DFT results

Crystal  Symmetry  Case  experimental value  Theory  Remark  Result
monoclinic CdO4Sn2Zn  No. 8  -  -  PBE  -  ρ 5.337 g/cm3; avg. NN distance r_NN 2.059 Å; cell parameter a 15.46 Å; length of lattice vector b 3.362 Å; c-axis length 5.847 Å; lattice parameter β (conventional cell) 101.1 deg
rhombohedral C2HfTa  No. 166  -  -  r2SCAN  -  density of states N(E) averaged over approximately E_F ± 0.2 eV 0.265 states/eV per atom; mean carrier speed at the Fermi energy 7.890 10⁵ m/s
VHI  P63/mmc  -  -  SevenNet-0 (machine-learned potential)  -  enthalpy of formation -0.04 eV/atom
monoclinic PbSiSn  No. 8  -  -  PBEsol  doubtful: it includes the strain energy of another functional's geometry  enthalpy of formation 0.30 eV/atom
trigonal MgO3Zn2  No. 156  P3m1 chemical order, 33% hetero-pairs  MgO3Zn2 (alloy, P63mc): band gap 3.99 eV (film, optical transmission)  r2SCAN  -  theoretical min. direct gap 1.786 eV
MgCd2S2Se  P3m1  -  -  PBE  -  cell parameter a 4.211 Å; c-axis length 10.28 Å; ρ 4.128 g/cm3; avg. NN distance r_NN 2.534 Å
SrIn2TiO6  R32  -  -  LAK  doubtful: it includes the strain energy of another functional's geometry  enthalpy of formation -2.36 eV/atom
tetragonal ClLaTe  No. 129  -3.6% axial strain along [110] at fixed cross-section  -  PBE0  -  theoretical min. direct gap 1.646 eV
monoclinic EuIn4Ni  No. 11  -  -  PBE+U  -  highest spin moment of any atom 6.730 μB
orthorhombic HfN2Ti  No. 59  (001) biaxial strain, ε = -3%  -  PET-MAD-S 1.6 (machine-learned potential)  -  mean atomic volume 10.3 Å³ per atom
monoclinic HfS2Se2Ta  No. 6  (100) biaxial strain, ε = +3%  -  PBE+D3(BJ)  -  density of states N(E) averaged over approximately E_F ± 0.2 eV 0.404 states/eV per atom; strain energy 19.02 meV/atom; average of the two in-plane principal stresses (tension taken as positive) 4.603 GPa
rhombohedral MgBr2 (magnesium bromide)  No. 166  lattice fixed to that of MgCl2  -  PBE+D3(BJ)  -  C33 86.95 GPa; C44 19.67 GPa; Poisson's ratio (Voigt–Reuss–Hill average) 0.302
hexagonal C2SiZr  No. 186  -  -  PBE  -  hole eff. mass (directional harmonic avg.) 0.232 m_0; G_Hill 47.41 GPa; VRH-averaged elastic modulus E 129.2 GPa; C11 265.0 GPa; C12 85.71 GPa
cubic ReSTe  No. 216  -  -  r2SCAN  -  theoretical min. direct gap 0.753 eV
rhombohedral CGa4  No. 166  -  -  PBE  -  density of states N(E) averaged over approximately E_F ± 0.2 eV 0.279 states/eV per atom; structural energy difference relative to the P-43m form -78.19 meV/atom
cubic Mg4N  No. 221  -  -  revPBE  -  theoretical electronic band gap 0.00 eV